First-principles data

compound  symmetry  system  method  remark  result  lab value
Heusler TiCo2Al  -  biaxially strained by +3.6% in the (001) plane  r²SCAN  -  volume per atom 13 Å³/atom  -
ordered Mo0.25W0.75  #71  -  r²SCAN  -  volume per atom 16 Å³/atom  -
Zn6S5Te  #8  +2% strain along [010], no Poisson relaxation  Stillinger-Weber (force field)  -  energy difference ΔE with respect to the unstrained lattice 4.450 meV per atom; σ (uniaxial, tension positive) 3.269 GPa  -
Ti3Ir  #63  -  r²SCAN  -  volume per atom 16 Å³/atom  Ti3Ir (Pm-3n): volume 15.71 Å³/atom (diffraction)
Co2C  Pnnm  -2.4% uniaxial strain along [100]  MACE-MPA-0 (machine-learned potential)  -  minimum optical phonon frequency ω_min at the Γ point (imaginary modes negative) 94.29 cm⁻¹  -
InS  #166  -  HSE06+D3  -  minimum optical phonon frequency ω_min at the Γ point (imaginary modes negative) 46.60 cm⁻¹  -
TaSiP  #129  -  GGA-PBEsol  without LO-TO splitting  highest optical phonon frequency at Γ 474 cm⁻¹  -
ZnSiN2  #160  biaxially strained by -1.5% in the (10-10) plane  BLYP+D3(BJ)  -  calculated smallest direct gap 0.853 eV  -